Calculated properties

formula; space group; case; experiment; method; formation energy per atom [eV atom⁻¹]
rhombohedral nickel diphosphide; R-3, no. 148; -; NiP2 (C2/c): formation enthalpy = -129.3 kJ/mol (298 K, relative to white phosphorus); DFT (r2SCAN); -0.16
monoclinic monocalcium aluminate; C2/c, no. 15; -; CaAl2O4 (P21/c): formation enthalpy = -2320 kJ/mol, or -3.44 eV/atom (298 K, thermochemical tables); DFT (r2SCAN); -3.29
tetragonal ordered In0.75Al0.25Sb; I-42m, no. 121; -; -; DFT (r2SCAN); -0.25
YPdC2; Amm2; no spin; -; DFT (r2SCAN); -0.26
alpha-RbAlF4; P4/mbm; -; -; hybrid DFT (HSE06); -3.50
tetragonal U3Os3Sb4; I-42d, no. 122; -; -; r²SCAN+rVV10; -0.25
rhombohedral NaPrTe2; R-3m, no. 166; -; -; DFT (PBE); -1.33
tetragonal Ba3Sc2Cr2As2O5; I4/mmm, no. 139; -; -; DFT (r2SCAN); -2.50
orthorhombic Li2BaO2; Pnma, no. 62; -; -; DFT (r2SCAN); -2.21
NaAgGa2Te4; I-4m2; -; -; HSEsol; -0.47
orthorhombic BaFe2S3; Amm2, no. 38; -; -; r²SCAN+rVV10; -1.24
hexagonal CsNbTe3; P6_3mc, no. 186; -; -; DFT (PBE); -0.62
hexagonal CsAgO; P-6m2, no. 187; -; -; DFT (r2SCAN); -0.69
tetragonal LiCeBi2; P4/nmm, no. 129; -; -; DFT (r2SCAN); -0.82
trigonal BiTiSbO6; P312, no. 149; -; -; r²SCAN+rVV10; -2.15
KAl(CO3)2; R-3c; -; -; DFT (r2SCAN); -2.09